Calculated properties

Q: What does HSE06 give for NiNbSi3 (Cmmm)?
A: The electronic density of states near the Fermi level (within about 0.2 eV) is 0.403 states/eV per atom.

Task: estimate the rigid-ion Morse (force field) result for Ti3Sr2BaO9 (P4/mmm) (+2% (100) biaxial strain).
Answer: E(ε) − E(0) 6.784 meV atom⁻¹ and mean in-plane stress σ_∥ (positive = tensile) 4.275 GPa

Task: estimate the HSE06 result for ZnRh2Nb (Fm-3m).
Answer: electronic density of states near the Fermi level (within about 0.2 eV) 0.506 states/eV per atom

Task: estimate the TM result for TiHg2Ag2S4 (I-42m).
Answer: volume per atom 21.8 Å³ per atom

Task: estimate the SCAN+rVV10 result for NiIrFeNb (Pmmm) (-1.5% (001) biaxial strain).
Answer: net magnetization 0.42 μ_B/atom

Task: estimate the HSE12 result for WNbTa6C4N4 (Fmm2) (uniaxial [010] strain of +2%).
Answer: electronic density of states near the Fermi level (within about 0.4 eV) 0.311 states/eV per atom

Task: estimate the r2SCAN result for PdCaSe2O6 (C2/c).
Answer: formation energy -1.40 eV per atom

Experiment gives unstrained SnGa5La3O14 (P321) a volume of 13.19 Å³/atom (diffraction).
Task: estimate the r2SCAN result for langasite-type SnGa5La3O14 (-2% (0001) biaxial strain).
Answer: volume per atom 13.1 Å³ per atom

Task: estimate the PET-OMat-S (machine-learned potential) result for ZnCoTi6 (I4/mmm) (remark: without LO-TO splitting).
Answer: highest optical phonon frequency at Γ 277 cm-1

Task: estimate the r2SCAN result for NbVO4 (C2/c).
Answer: computed E_gap 0.20 eV

Q: What does PET-OMat-S (machine-learned potential) give for Zr2Ta2NbCo (C2/m)?
A: The volume per atom is 18.8 Å³ per atom.

Task: estimate the PBEsol result for AlInPt6 (P4/mmm).
Answer: bulk elastic modulus 239 GPa

Q: What does PBEsol give for FeIn2 (Fddd) (remark: not the ground state)?
A: The net magnetization is 0.61 μ_B/atom.

Q: What does PET-OMat-S (machine-learned potential) give for La2Ni3MnGa4 (P-4m2)?
A: The C44 is 29.48 GPa, the Poisson's ratio (Voigt–Reuss–Hill average) is 0.384, the isotropic aggregate V_P is 4.002 km s⁻¹, the transverse sound velocity v_t of the polycrystalline aggregate is 1.740 km s⁻¹ and the Debye temperature from elastic constants is 223.3 K.

Q: What does PET-OMat-S (machine-learned potential) give for AlAgRhTi (I-4m2) (remark: doubtful: the cell is unstable against strain in DFT)?
A: The C11 is 137.0 GPa, the C12 is 183.8 GPa, the C13 is 114.8 GPa, the C33 is 207.0 GPa and the C44 is 19.56 GPa.

Task: estimate the HSE06 result for CoLi5SeO2 (P4/mmm).
Answer: computed E_gap 1.78 eV

Experiment gives unstrained TiO2 (P42/mnm) a volume of 10.41 Å³/atom (diffraction).
Task: estimate the r2SCAN result for TiO2(B) (uniaxial [100] strain of +0.5%).
Answer: volume per atom 12.0 Å³ per atom

Q: What does r2SCAN50 give for AlIn4P3As2 (Imm2)?
A: The threshold energy for strong absorption (10 per micrometer) is 4.198 eV, the reflectance (589 nm) is 20.96 %, the refractive index at 589 nm is 2.689, the absorption index k at 589 nm is 0.000, the refractive index at 193 nm is 3.779 and the absorption index k at 193 nm is 1.612.

Q: What does PET-OMAD-S (machine-learned potential) give for CaLiAs (P-6m2)?
A: The formation energy is -0.94 eV per atom.

When C10H10Br4 (P21/c) at ambient pressure is measured, the volume is 12.87 Å³/atom (298 K, diffraction).
Task: estimate the rVV10 result for C10H10Br4 (P2_1/c) (under 4 GPa).
Answer: volume per atom 10.6 Å³ per atom

Q: What does rSCAN give for Pd7Cd (Fm-3m) (remark: doubtful)?
A: The electronic density of states near the Fermi level (within about 0.2 eV) is 1.508 states/eV per atom.

Measurements on C16H22O8 (P-1) find a volume of 9.77 Å³/atom (293 K, diffraction).
Task: estimate the rVV10 result for C16H22O8 (P-1).
Answer: volume per atom 9.0 Å³ per atom

Task: estimate the r2SCAN result for Ni2LaB2C (I4/mmm) (using the UNi2B2C cell parameters).
Answer: electronic density of states near the Fermi level (within about 0.4 eV) 0.389 states/eV per atom

Q: What does HSE06 give for Ru5NbSi4 (P4/mmm)?
A: The formation energy is -0.77 eV per atom.